{"compound": "rutile tin dioxide", "space_group": "P42/mnm", "system": "ε_[100] = +2.4%, uniaxial", "method": "DFT-PBEsol", "volume [Å³ per atom]": 12, "experiment": "unstrained SnO2 (P42/mnm): volume = 11.97 Å³/atom (diffraction)"}
{"compound": "SrSn2Bi", "space_group": "P4/mmm", "method": "vdW-DF3-opt1", "remark": "without LO-TO splitting", "highest zone-center phonon [cm⁻¹]": 139}
{"compound": "tetragonal KLiZnTe2", "space_group": "I-4m2", "method": "DFT-PBEsol", "static dielectric constant": 13}
{"compound": "monoclinic KHfO3", "space_group": "C2/m", "method": "DFT-PBEsol", "formation energy [eV per atom]": -2.6}
{"compound": "tetragonal Ag2HgSiSe4", "space_group": "I-42m", "method": "DFT-HSE06", "calculated smallest direct gap [eV]": 0.981}
{"compound": "tetragonal RuAgO4", "space_group": "I-4", "method": "DFT-PBEsol", "lattice constant a [Å]": 6.442, "density [g/cm³]": 4.477, "mean distance to the nearest neighbour [Å]": 1.816}
{"compound": "Sn3S5Se", "space_group": "P31m", "method": "DFT (LDA)", "electron effective mass [electron masses]": 0.39}
{"compound": "NbVC", "space_group": "Cmmm", "method": "DFT-HSE06", "density of states within about 0.2 eV of the Fermi level [states/eV per atom]": 0.437}
{"compound": "rhombohedral SrMg2TeO6", "space_group": "R-3", "system": "pressure: 10 GPa", "method": "GW (G₀W₀@HSE06)", "calculated smallest direct gap [eV]": 7.348}
{"compound": "orthorhombic ordered Ga0.2Al0.8P0.2As0.8", "space_group": "Imm2", "system": "pressure: 1.5 GPa", "method": "DFT-PBEsol", "calculated band gap [eV]": 1.3}
{"compound": "orthorhombic MgSnPAs", "space_group": "I212121", "method": "PET-MAD-S 1.6 (machine-learned potential)", "volume [Å³ per atom]": 26}
{"compound": "triclinic CdSc2SeTe3", "space_group": "P1", "method": "r²SCAN+D3(BJ)-ATM+SOC", "calculated smallest direct gap [eV]": 1.982}
{"compound": "HfNb2N", "space_group": "P4/nmm", "system": "+1% biaxial strain in the (001) plane", "method": "OFR2", "energy relative to the unstrained cell [meV/atom]": 2.454, "mean in-plane stress, positive in tension [GPa]": 2.909}
{"compound": "tetragonal TaNb2Bi3", "space_group": "I41md", "method": "DFT-PBEsol", "volume [Å³ per atom]": 22}
{"compound": "SrZrPd2", "space_group": "P4/mmm", "system": "-1.5% biaxial strain in the (001) plane, other dimensions held", "method": "PBEsol+SOC", "remark": "doubtful", "mean Fermi velocity [10⁵ m/s]": 3.996}
{"compound": "rhombohedral copper aluminum ditelluride", "space_group": "R3m", "system": "ε_[1-100] = +3%, uniaxial", "method": "DFT-HSE06", "lowest optical phonon at the zone centre (negative if imaginary) [cm⁻¹]": 41.71}